First-principles data

## cubic InLuRbFrI6 (F-43m)
DFT-PBEsol results
hole conductivity effective mass (directional harmonic mean): 0.451 m_0
highest zone-center phonon frequency of the computed cell: 128.8 cm⁻¹

## 3R-gallium monoselenide, +4.5% [11-20]/[1-100] shear strain
HSE06+D3 results
lowest optical phonon frequency at Γ (imaginary shown as negative): 58.01 cm⁻¹

## orthorhombic Pt2Mo (Immm), [010] axis strained uniaxially by -3%
optB88-vdW results
average volume per atom: 15.4 Å^3/atom
observed: unstrained Pt2Mo (Immm): volume 14.77 Å³/atom (diffraction)

## monoclinic Al3GaP2Sb2 (Cm)
DFT-r2SCAN results
average volume per atom: 24.5 Å^3/atom